DFT results

Experiment gives unstrained ZrNiSn (F-43m) a volume of 18.91 Å³/atom (diffraction). With LDA, we obtain for half-Heusler ZrNiSn (under biaxial strain of -2% in the (001) plane) a volume of 17.6 Å^3/atom. As measured, As1 Si1 Ta1 (P4/nmm) has a volume of 16.03 Å³/atom (diffraction). Calculations on trigonal As1 Si1 Ta1 (P3212) with PBEsol yield a volume of 15.3 Å^3/atom.